crystal & symmetry & case & measured & method & result \\
\hline
Pt$_3$NiW$_2$ & C2/m & - & - & r²SCAN & volume 15 Å³ per atom \\
Ga$_3$Pd$_2$La & P6/mmm & - & volume = 18.29 Å³/atom (diffraction) & r²SCAN & volume 18 Å³ per atom \\
Lu6Hf3N10 & C2/m & - & - & r²SCAN & net moment 0.0 μB per atom \\
Zr$_9$Na$_2$O$_6$N$_6$ & C2/m & (001) face & - & the study of adsorption in HSE06 (starting from r2SCAN's structures) & adsorption energy of CO by HSE06 -0.26 eV \\
Ru$_3$Ba$_4$O$_{10}$ & Cmce & - & bulk modulus = 113.3 GPa (X-ray diffraction to 5.4 GPa) & r²SCAN & bulk modulus 108 GPa \\
Bi3SbTe6 & P21/m & - & - & r2SCAN+rVV10 & shear modulus 8 GPa; Young's modulus 22 GPa \\
TiHf$_5$N$_5$ & C2/m & - & - & r²SCAN & bulk modulus 247 GPa \\
Ga$_5$Ti$_2$Ge & P4/mmm & - & - & r²SCAN & volume 15 Å³ per atom \\